DFT results

Crystal, Symmetry, Case, experiment, Method, Remark, Result
tetragonal lutetium oxyiodide (LuOI), P4/nmm, -, -, r²SCAN, -, m_h* along the heaviest direction 4.26 m0; splitting between the top two valence bands at the VBM 0.24 eV; smallest vertical gap to the next band up among states near the conduction band edge 0.00 eV; minimum VB1–VB2 splitting over states near the VBM 0.00 eV; average effective mass of the heavier carrier (r2SCAN) 2.00 m0; heavier-to-lighter carrier mean effective mass ratio (r2SCAN) 3.02
rhombohedral Ga3Si5P2, R3m, -, -, r²SCAN, -, D_calc 3.33 g/cc; energy above the convex hull of competing phases 28 meV per atom; crystal binding energy relative to isolated atoms 4.04 eV per atom; total density of states (TDOS) at E_F 0.11 per eV per atom
trigonal InGeSbO6, P312, -, -, HSE, -, formation energy -1.6 eV per atom
LaIO4, Pc, -, -, r²SCAN, -, high-frequency relative permittivity 4.44
orthorhombic titanyl chloride (TiOCl2), Immm, -, -, r2SCAN+D4, -, formation energy -2.3 eV per atom
CsCuIn2S4, I-4m2, -, -, the Wannier-Mott model (on r2SCAN's masses and permittivity), -, E_b (Wannier-Mott) 0.060 eV; Wannier-Mott exciton radius 20.3 Å
orthorhombic Ta2Ba2O7, Cmcm, -, -, r²SCAN, -, high-frequency relative permittivity 4.35
monoclinic ScC2O3, C2/m, -, -, "PBEsol, harmonic", -, "lowest zone-centre optic phonon wavenumber calculated with PBEsol (negative when imaginary) 74 1/cm; highest Γ-point phonon frequency without LO-TO splitting (PBEsol) 1845 1/cm; min ω_ph(q) over cell-doubling q (PBEsol, < 0 if imaginary) -22 1/cm; most negative imaginary-mode wavenumber calculated with the PBEsol functional (0 if none) -22 1/cm; upper edge of the PBEsol phonon spectrum 1847 1/cm"
triclinic UBaO2Br6, P-1, -, -, r²SCAN, -, formation energy -1.9 eV per atom
cubic TiCu4Te4, P-43m, temperature: 300, -, Boltzmann equation in r2SCAN, -, "mean phonon thermal conductivity at 300 K calculated with the r2SCAN functional 5 W m⁻¹ K⁻¹; lattice thermal conductivity along the least conductive direction at 300 K (BTE, r2SCAN) 5.01 W m⁻¹ K⁻¹; r2SCAN Boltzmann-transport lattice thermal conductivity anisotropy (highest/lowest direction) at 300 K 1.00; mean phonon Γ/ω at 300 K (r2SCAN BTE) 1.7 %; wave-like tunneling fraction of the lattice thermal conductivity at 300 K from the Boltzmann transport equation with r2SCAN 2 %"
tetragonal CuNb10Ti, P4mm, -, -, "r2SCAN, for its lowest face", -, specific surface energy 1.95 J m⁻²; work function 3.97 eV
trigonal ThPbI6, P-31c, -, -, HSE, -, theoretical minimum vertical gap between the valence and conduction bands 3.21 eV
orthorhombic Zn2NCl, Pna21, -, -, r2SCAN+rVV10, -, D_calc 4.57 g/cc; energy above the convex hull of competing phases -100 meV per atom; crystal binding energy relative to isolated atoms 3.05 eV per atom
hexagonal TaBaS3, P63/mmc, -, -, r²SCAN, -, minimum plasma frequency over polarization directions 1.55 eV; solar absorptivity of a planar surface 70 %; localised surface plasmon Q factor (−ε_1/ε_2) for 633 nm light 0.00; reflectance at 633 nm 25 %; luminous transmittance in daylight (10 nm film) 57 %
monoclinic MoWO6, Pc, -, -, "r2SCAN, of the electrons alone, at long wavelengths", -, Δn 0.372; optical refractive index 2.344
monoclinic In2LuF9, C2/c, -, -, "r2SCAN, of the electrons alone, at long wavelengths", -, optical refractive index 1.388; Δn 0.010
monoclinic SrBaNCl, P21/m, -, -, r2SCAN+rVV10, without LO-TO splitting, highest-frequency Γ mode without LO–TO splitting 393 1/cm
tetragonal Sn2BaSeI4, I4/mcm, -, -, r2SCAN+rVV10, -, net magnetic moment μ 0.0 μB per atom
cubic PdNaSb, F-43m, -, -, r²SCAN, -, theoretical energy band gap 0.0 eV
TiMoP2, P-6m2, -, -, r²SCAN, -, D_calc 5.78 g/cc; energy above the convex hull of competing phases 60 meV per atom; crystal binding energy relative to isolated atoms 5.22 eV per atom; total density of states (TDOS) at E_F 0.16 per eV per atom
cubic Fe2Ta, Fd-3m, -, -, r²SCAN, -, atomic volume 13 Å³/atom
rhombohedral Ca3LiAsO6, R-3c, element: Ca, -, "a learned potential, harmonic, on a structure that the potential relaxed and DFT didn't", -, "MLIP-predicted lowest ω_opt(Γ) (< 0 if imaginary) 171 1/cm; ML-potential frequency of the top Gamma-point phonon excluding the LO shift 726 1/cm; lowest cell-doubling zone-boundary phonon frequency (MLIP, imaginary modes shown as negative) 110 1/cm; largest imaginary phonon frequency from a machine-learning potential (given as negative, 0 if none) 0 1/cm; maximum phonon frequency (machine-learning potential) 756 1/cm; average vibrational frequency calculated with a machine-learned force field 368 1/cm"
elpasolite K2NaScF6, Fm-3m, -, -, HSE06+D3, -, net magnetic moment μ 0.0 μB per atom
rhombohedral cesium tin chloride (CsSnCl3), R3c, -, CsSnCl3 (Pm-3m): volume 33.35 Å³/atom (diffraction), r2SCAN+rVV10, -, atomic volume 34 Å³/atom
monoclinic AgBa2F7, C2/m, -, -, "G₀W₀@r2SCAN, before the exciton", -, theoretical fundamental gap from G0W0 without electron–hole interaction 4.30 eV
monoclinic W2TbLiO8, C2, -, -, r²SCAN, -, formation energy -2.7 eV per atom
monoclinic CuK2RbS2, C2/c, -, -, r2SCAN+rVV10, -, formation energy -1.1 eV per atom
SrPtN, I4/mmm, -, -, r²SCAN, -, largest site-resolved magnetic moment 0.22 μB; saturation magnetisation μ_0M_s 0.00 T; unsigned degree of spin polarisation at E_F 0.0 %; ferromagnetic stabilization energy relative to the lowest competing magnetic order -5 meV per magnetic atom
trigonal Ho2O2CN2, P-3m1, -, -, GGA-PBEsol, -, thermal pressure coefficient at 300 K (PBEsol) 3.13 MPa/K; magnitude of the average linear CTE at 300 K from PBEsol 7.9 ppm/K
rhombohedral Al2MgSiO6, R3, -, -, r²SCAN, -, atomic volume 9 Å³/atom
KB2F7, C2, -, -, r2SCAN+rVV10, without LO-TO splitting, highest-frequency Γ mode without LO–TO splitting 1229 1/cm
orthorhombic selenium dioxide (SeO2), Pnma, -, "SeO2 (P42/mbc): volume 14.75 Å³/atom (286 K, diffraction)", r2SCAN+rVV10, -, atomic volume 14 Å³/atom